{"compound": "cubic BaTiO₃", "space_group": "Pm3̄m, no. 221", "system": "biaxially strained by +3% in the (001) plane", "method": "GGA-PBEsol", "computed band gap [eV]": 1.49, "experiment": "unstrained BaTiO3 (Pm-3m): band gap = 3.41 eV (thermal gap from high-temperature equilibrium conductivity (above 600 C), conductivity minimum vs PO2)"}
{"compound": "Ga2Al2SbAs3", "space_group": "Fmm2", "system": "at 1 GPa", "method": "GFN1-xTB (tight binding)", "volume [Å³/atom]": 23.5}
{"compound": "CuGaSSe", "space_group": "P3m1", "method": "PBE+D3(BJ)", "density [g/cm³]": 4.781, "mean distance to the nearest neighbour [Å]": 2.327, "lattice constant a [Å]": 3.781, "lattice constant c [Å]": 13.71, "mean distance from the Cu site to its 4 nearest neighbours [Å]": 2.272}
{"compound": "tetragonal HfZr₃O₈", "space_group": "P4̄m2, no. 115", "method": "GGA-PBE", "volume [Å³/atom]": 14.5}
{"compound": "orthorhombic ZnSeO₄", "space_group": "Cmcm, no. 63", "method": "GGA-PBE", "density [g/cm³]": 4.455, "mean distance to the nearest neighbour [Å]": 1.735, "lattice constant a [Å]": 5.558, "lattice constant b [Å]": 8.310, "lattice constant c [Å]": 6.726, "mean distance from the Zn site to its 6 nearest neighbours [Å]": 2.147, "experiment": "a = 5.511, b = 8.11, c = 6.585 Å (powder, 302 K, on the paper's own axes)"}
{"compound": "Mg3Ni3As4", "space_group": "P-43m", "method": "PW91", "remark": "doubtful: it includes the strain energy of another functional's geometry", "energy of formation [eV/atom]": -0.29}
{"compound": "Nb3MoSe8", "space_group": "Pmm2", "system": "+1.5% biaxial strain in the (010) plane", "method": "rev-vdW-DF2", "volume [Å³/atom]": 22.0}
{"compound": "orthorhombic NaNiVO₄", "space_group": "Cmcm, no. 63", "method": "GGA-PBEsol", "remark": "doubtful", "hole mass (harmonic mean over directions) [m_e]": 2.853, "largest spin moment on one atom [μB]": 1.545}
{"compound": "Ge3SSe2", "space_group": "I4/mmm", "method": "GGA-PBE", "shear modulus (Hill average) [GPa]": 37.62, "Young's modulus (Hill average) [GPa]": 93.13, "elastic constant C11 [GPa]": 117.3, "elastic constant C12 [GPa]": 52.36, "elastic constant C13 [GPa]": 9.07, "elastic constant C33 [GPa]": 157.6}
{"compound": "monoclinic ScAgBr₄", "space_group": "P2/m, no. 10", "method": "r²SCAN+rVV10", "remark": "doubtful", "mean electron mass [m_e]": 1.54}
{"compound": "Zr3SiO8", "space_group": "Pmm2", "system": "on the lattice of Zr3TiO8", "method": "GGA-PBEsol", "computed smallest direct gap [eV]": 2.287}
{"compound": "tetragonal YScN₂", "space_group": "P4/mmm, no. 123", "method": "WC", "energy of formation [eV/atom]": -2.14}
{"compound": "GeS", "system": "ultrathin sheet, constrained to the GeSe lattice", "method": "PBE+SOC", "computed smallest direct gap [eV]": 1.570}
{"compound": "hexagonal Ta₅NbC₆", "space_group": "P6̄, no. 174", "system": "pressure: 3 GPa", "method": "MACE-MPA-0 (machine-learned potential)", "volume [Å³/atom]": 12.2}
{"compound": "orthorhombic MnFePtNi", "space_group": "Pmmm, no. 47", "method": "GGA-PBE", "remark": "not the ground state", "density of states within about 0.2 eV of the Fermi level [states/eV per atom]": 1.091, "spin polarisation near the Fermi level [%]": 26.80, "largest spin moment on one atom [μB]": 2.687}
{"compound": "tetragonal Nb₂CuCo", "space_group": "P4/mmm, no. 123", "system": "[110] axis strained uniaxially by -2%", "method": "GGA-PBE", "computed band gap [eV]": 0.00}
{"compound": "w-AlN", "system": "constrained to the GaN lattice", "method": "r²SCAN+D3(BJ)", "static permittivity": 9.0, "experiment": "unstrained AlN (wurtzite, P63mc): static permittivity = 9.14"}
{"compound": "hexagonal Mn₆IrPd", "space_group": "P6̄m2, no. 187", "system": "[0001] axis strained uniaxially by -1.6%", "method": "GGA-PBE", "computed band gap [eV]": 0.00}
{"compound": "BaAl2ZrO6", "space_group": "P21/m", "method": "HSE03", "computed smallest direct gap [eV]": 3.923}
{"compound": "tetragonal ZnIn₂S₄", "space_group": "I4̄, no. 82", "method": "GGA-PBE", "hole mass (harmonic mean over directions) [m_e]": 0.460}
{"compound": "tetragonal BaPb₂Sn₃O₉", "space_group": "P4/mmm, no. 123", "method": "SCAN", "remark": "doubtful: it includes the strain energy of another functional's geometry", "energy of formation [eV/atom]": -1.85}
{"compound": "hexagonal Ru₂Co", "space_group": "P6₃/mmc, no. 194", "method": "r²SCAN", "computed band gap [eV]": 0.00}
{"compound": "monoclinic Cd₃ZnS₃Se", "space_group": "Pm, no. 6", "system": "[010] axis strained uniaxially by +1.5%", "method": "GGA-PBEsol", "hole mass (harmonic mean over directions) [m_e]": 0.325, "energy relative to the unstrained cell [meV/atom]": 0.813, "uniaxial stress, positive in tension [GPa]": 0.795}
{"compound": "perovskite BaZrS3", "space_group": "Pnma", "method": "GGA-PBE", "longest distance from Ba to its first shell of neighbours [Å]": 3.442}